Simulation summary

When scheelite-type sodium gadolinium double tungstate (space group I-4) is calculated with r2SCAN+U, the calculated least direct gap is 4.49 eV.
We ran hybrid DFT (HSE06) on cobaltous bromide (CoBr2) (space group P-3m1) and found that its calculated least direct gap is 3.50 eV. In experiments on CoBr2 (P-3m1), the band gap is 3.0 eV (film, 1 layer, scanning tunnelling spectroscopy).
We ran DFT-PBE on NbSeCl3 (space group P2/c) and found that its calculated least direct gap is 0.93 eV.
When CsLaO2 (space group P6_3/mmc) is calculated with hybrid DFT (HSE06), the calculated least direct gap is 4.32 eV.
When Na2PbHfF8 (space group I-4) is calculated with hybrid DFT (HSE06), the calculated least direct gap is 7.25 eV.
We ran hybrid DFT (HSE06) on NaInTe2 (space group I-42d) and found that its calculated least direct gap is 2.11 eV and its calculated band gap with spin-orbit coupling is 1.91 eV.
We ran r2SCAN+U on RbFe(SeO4)2 (space group P-3) and found that its calculated least direct gap is 2.88 eV.
When KLaTc2O6 (space group P6_3/mmc) is calculated with DFT (r2SCAN), the calculated least direct gap is 1.34 eV.